Within PBEsol, Rh3Ga2Al2(0001) surface in R-3m (film 13.5 angstroms in thickness) is found to have a vacuum work function of 4.7 eV.
Within HSE06, Sr2Pd4Zn3In in P-4m2 is found to have a density of electronic states g(E) within roughly 0.4 eV on either side of the Fermi level of 0.308 states/eV per atom.
A neutral gold-on-bismuth antisite defect (Au_Bi) in YAuBi2 in P4/mmm (32-atom simulation cell, with respect to the elemental phases) was studied in PBEsol, where its E_form equals 0.0 eV.
Within PBEsol, gold-site silver (Ag_Au) (5-fold site) in Sr2Au3Zn4Al in C222 (substitution level 1/9) is found to have a cell parameter a of 5.974 Å, a unit-cell edge length b of 6.017 Å, a c-axis lattice parameter of 11.34 Å, a mean dopant–neighbour distance over the 5 closest atoms of 2.618 Å and a per-atom volume change ΔV/V_0 of 0.119 %.
The (010) surface of Ag2AlTe3 in Cc (13.3 Å film) was studied in r²SCAN, where its density of electronic states g(E) within roughly 0.2 eV on either side of the Fermi level equals 0.692 states/eV per atom.
Within r²SCAN, Sr4Ni4SbAs3N2 in P1 is found to have an E_f of -0.7 eV/atom.
A neutral interstitial oxygen atom (O_i) in WCu4 in Pm (30 atoms per supercell) was studied in r²SCAN, where its density of electronic states g(E) within roughly 0.4 eV on either side of the Fermi level equals 0.476 states/eV per atom.
A neutral vacant molybdenum site (Vac_Mo) (site 2 of 3) in TaW2Mo3C3 in Cm (27-atom simulation cell, with respect to the elemental phases) was studied in WC (remark: doubtful: it includes the strain energy of another functional's geometry), where its E_form equals 2.9 eV.
A neutral gallium-on-indium antisite defect (Ga_In) (site 1 of 5) in In5Ga2PSb6 in Cm (42 atoms per supercell) was studied in r²SCAN, where its average outward displacement of the defect's nearest neighbors equals -0.136 Å and its maximum atomic displacement in the host lattice equals 0.162 Å.
rock-salt GaTe(110) surface in Fm-3m (film 4.1 angstroms in thickness) was studied in LDA, where its vacuum work function equals 5.1 eV.
Within HSE06, a neutral magnesium-on-phosphorus antisite defect (Mg_P) in a sheet of CaMgP2Se6 (30 atoms per supercell) (remark: doubtful) is found to have an electron affinity of 5.9 eV.
Within PBEsol, Fe2Co2Pt in R3m is found to have a density of electronic states g(E) within roughly 0.4 eV on either side of the Fermi level of 1.109 states/eV per atom, a spin polarization around the Fermi energy of -47.81 % and a maximum local spin moment of 2.727 μ_B.
Within TM, HfZr5Sn2Ge in Amm2 (remark: doubtful: the cell isn't fully relaxed) is found to have a theoretical E_g of 0.0 eV.
Within PBEsol, LuVO3 perovskite is found to have a density of electronic states g(E) within roughly 0.4 eV on either side of the Fermi level of 0.475 states/eV per atom, a spin polarization around the Fermi energy of 98.42 % and a maximum local spin moment of 1.548 μ_B. In the lab, LuVO3 (Pnma) shows an ordered moment of 1.2 μB (single crystal, for V, single-crystal neutron diffraction and spherical neutron polarimetry).
Within PET-OMAD-S (machine-learned potential), ordered HgSe0.5Te0.5 in I-42m is found to have an E_f of -0.2 eV/atom.
Within HSE06, Be2SnSiP4(100) surface in I-4 (film 7.8 angstroms in thickness) is found to have a theoretical E_g of 0.0 eV.